Calculated properties

According to LAK, monoclinic Au1 Bi2 Pd1 Sn6 [P2, no. 3] ((100) in-plane biaxial strain of +2.4%, no out-of-plane cell relaxation) (remark: doubtful) has a DOS near E_F (about ±0.2 eV) of 0.356 states/eV per atom.
At the GGA-PBE level, Sc5InN6 [P2/m] (+2% uniaxial strain along [010]) shows a lowest zone-centre optic mode frequency (negative when imaginary) of 113.3 cm-1.
According to LDA, tetragonal Al1 In5 N6 [P-4m2, no. 115] has a volume of 14.4 Å3/atom.
At the GGA-PBE level, tetragonal Mn1 S1 [P4/nmm, no. 129] (at 2 GPa) shows a volume of 16.7 Å3/atom. In the lab, Mn1 S1 (F-43m) at ambient pressure shows a volume of 21.95 Å³/atom (diffraction).
According to r²SCAN, hexagonal Ge1 O4 Si1 [P63mc, no. 186] has an a-axis length of 5.415 Å, a unit-cell edge length c of 8.835 Å, a theoretical density of 2.438 g/cm^3 and a mean nearest-neighbour (NN) spacing of 1.621 Å.
At the rigid-ion Morse (force field) level, orthorhombic Mg1 O3 Zn2 [Imm2, no. 44] (-1.2% strain applied along the [001] axis) shows a volume of 11.8 Å3/atom.
At the r²SCAN level, half-Heusler ScNiSb [F-43m, no. 216] shows a calculated E_g^dir of 1.354 eV.
According to MS2, monoclinic N6 W5 Zr1 [C2/m, no. 12] (remark: doubtful: it includes the strain energy of another functional's geometry) has a formation energy of -0.18 eV per atom.
According to GGA-PBEsol, rhombohedral Ge2 O6 Ti1 Zr1 [R3m, no. 160] (+2.4% strain applied along the [0001] axis) has a calculated band gap of 2.38 eV.
At the GGA-PBEsol level, rhombohedral I1 P1 Sb2 [R-3m, no. 166] (at 4.5 GPa) shows a DOS near E_F (about ±0.2 eV) of 0.535 states/eV per atom and a ⟨v_F⟩ of 8.209 10⁵ m/s.
According to GGA-PBE, trigonal La1 O3 Sc1 [P3m1, no. 156] has a volume of 14.2 Å3/atom. As measured, La1 O3 Sc1 (Pnma) has a volume of 13.31 Å³/atom (diffraction).
At the GGA-PBEsol level, α-Sr3P2O8 (+2% strain applied along the [11-20] axis) shows a volume of 12.7 Å3/atom. Measurements on unstrained Sr3P2O8 (R-3m) find a volume of 12.76 Å³/atom (diffraction).
At the HSE06 level, trigonal Ge2 Sc2 Se5 [P-3m1, no. 164] shows a calculated band gap of 1.18 eV.
According to r²SCAN, Pt has an elastic tensor component C44 of 56.99 GPa, a Poisson's ratio (Voigt–Reuss–Hill average) of 0.412, a longitudinal wave speed c_L in a polycrystal of 4.024 km s⁻¹, a transverse sound velocity v_t of the polycrystalline aggregate of 1.556 km s⁻¹ and a θ_D from elastic constants of 211.4 K. As measured, it has a C44 of 73.4 GPa (single crystal, 300 K, inelastic X-ray scattering), a Poisson's ratio of 0.38 (fcc, commercial purity), a longitudinal speed of sound of 3900 m/s (298 K), a transverse speed of sound of 1.67 km/s (298 K) and a Debye temperature of 240 K (fcc).
According to GGA-PBEsol, Ti2CrN3 [C2/c] has a DOS near E_F (about ±0.4 eV) of 0.479 states/eV per atom, an electron spin polarization in an energy window around E_F of 3.05 %, an ω_max(Γ) of the simulation cell of 629.1 cm-1, a largest local magnetic moment (spin contribution) of 1.664 μ_B and a relative energy vs. C2/m ordering of 1.198 meV/atom.
According to MS2, hexagonal Be1 F4 Na1 Rb1 [P63, no. 173] (remark: doubtful: it includes the strain energy of another functional's geometry) has a formation energy of -3.02 eV per atom.